Crystal & Symmetry & Case & Method & Remark & Result & observed \\
\hline
YAu2Si2 & I4/mmm & - & r2SCAN & - & density of states within about 0.2 eV of the Fermi energy 0.229 states/eV per atom & - \\
MgCd3S3Se & P3m1 & +2.4% (0001) biaxial strain & TASK & - & computed smallest valence-to-conduction band gap at the same k-point 2.653 eV & - \\
CoIr2 & P-3m1 & - & HSE06 & - & atomic volume 14 A^3/atom & - \\
AuIn & P6_3/mmc & - & LAK & - & atomic volume 25 A^3/atom & - \\
ScGaAl2N4 & Cm & -2% uniaxial strain along [001] & AM05 & - & computed E_g 3.1 eV & - \\
Ba3SrN4Cl2 & P1 & - & PBEsol & - & elastic Debye temperature θ_D 255.3 K & - \\
KNa2PO3S & Cm & -1% (001) biaxial strain & r2SCAN & - & ε_s 6 & - \\
CaLaAuZn & F-43m & - & PBEsol & - & C44 28.30 GPa; free-carrier plasma energy averaged over all directions 3.872 eV; direction-averaged ρλ 16.57 10⁻¹⁶ Ω m²; polycrystalline Poisson's ratio ν (Hill average) 0.315; longitudinal sound velocity v_l (polycrystalline) 3.487 km s⁻¹; transverse sound velocity v_t of the polycrystalline aggregate 1.813 km s⁻¹ & - \\
Si5C3Ge2 & Imm2 & - & OFR2 & doubtful: it relaxed to a cell whose proportions differ from the given one's by over 8% & atomic volume 14 A^3/atom & - \\
KSbS2 & C2/c & uniaxially strained by +0.75% along [010] & r2SCAN & - & atomic volume 30 A^3/atom & - \\
MgGaAl & Imma & - & HISS & - & atomic volume 18 A^3/atom & - \\
InGaTe3 & P2_1/m & - & HSE06+D3(BJ) & - & computed E_g 0.5 eV & - \\
Ti2CAs & P6_3/mmc & - & LDA & - & atomic volume 13 A^3/atom & - \\
Ga2AlBP4 & P3m1 & +3% (10-10) biaxial strain & HSE06 & - & lowest zone-centre optic mode frequency (negative when imaginary) 76.25 cm^-1 & - \\
Zn3PI3 & Pm & - & PBEsol & - & lowest zone-centre optic mode frequency (negative when imaginary) 35.61 cm^-1; average high-frequency dielectric constant 6.155; n_∞ (orientational average) 2.481 & - \\
Y2Ni2Si & Immm & - & PET-OMat-S (machine-learned potential) & - & E_form -0.7 eV atom⁻¹ & - \\
TiTa3Si2 & Fmm2 & - & PBEsol+DMFT & - & largest screened d-shell local moment in the paramagnetic phase 0.097 μ_B; max. instantaneous d moment 1.608 μ_B; quasiparticle mass enhancement 1/Z 1.043 & - \\
Li2Hg2PSb & R3m & lattice parameters set to Li2Cd2PSb values & SevenNet-0 (machine-learned potential) & without LO-TO splitting & maximum zone-center phonon frequency (no LO-TO splitting) 284 cm^-1 & - \\
Ta5Ti3C4 & Cm & - & r2SCAN & - & E_form -0.7 eV atom⁻¹ & - \\
RaPbSO6 & P312 & - & PBEsol & - & ε_s 16 & - \\
Gd2In2Se5S & Cm & - & rVV10 & - & average distance from the Gd site to its 6 nearest neighbors 2.902 Å & - \\
YPdP & P6_3/mmc & - & PET-OMat-S (machine-learned potential) & - & compression modulus 113 GPa & - \\
Au7Sn & Fm-3m & - & MACE-MPA-0 (machine-learned potential) & - & longitudinal sound velocity v_l (polycrystalline) 2.813 km s⁻¹; transverse sound velocity v_t of the polycrystalline aggregate 0.782 km s⁻¹; elastic Debye temperature θ_D 99.95 K & - \\
LuHTeSe & Pm & lattice parameters set to YHTeSe values & r2SCAN+D3(BJ) & without LO-TO splitting & maximum zone-center phonon frequency (no LO-TO splitting) 2376 cm^-1 & - \\
MgY2O4 & Cmcm & - & vdW-DF-cx & - & E_form -3.4 eV atom⁻¹ & - \\
NiPd3Ag & C2/c & - & SevenNet-l3i5 (machine-learned potential) & - & E_form 0.1 eV atom⁻¹ & - \\
LaY2In & P4/mmm & - & r2SCAN & - & lowest zone-centre optic mode frequency (negative when imaginary) 75.95 cm^-1 & - \\
NaYO2 & I4_1/amd & - & vdW-DF3-opt1 & - & atomic volume 13 A^3/atom & NaYO2 (C2/c): volume 13.62 Å³/atom (diffraction) \\
TaNiGa & F-43m & +2% (001) biaxial strain & TPSS & doubtful: the gap is so narrow that the bands may be crossed or inverted & computed E_g 0.1 eV & - \\
Cr2AlB & P63/mmc & +1.6% uniaxial strain along [11-20] & HSE06 & without LO-TO splitting & maximum zone-center phonon frequency (no LO-TO splitting) 750 cm^-1 & - \\
TaB & Cmcm & -0.8% (001) biaxial strain & r2SCAN & - & density of states within about 0.2 eV of the Fermi energy 0.194 states/eV per atom; mean Fermi velocity ⟨v_F⟩ 6.855 10⁵ m/s; elastic strain energy 2.833 meV atom⁻¹; mean in-plane stress (negative in compression) -5.288 GPa & - \\
Au2In2SnSb & R3m & - & PET-OMAD-S (machine-learned potential) & - & atomic volume 24 A^3/atom & - \\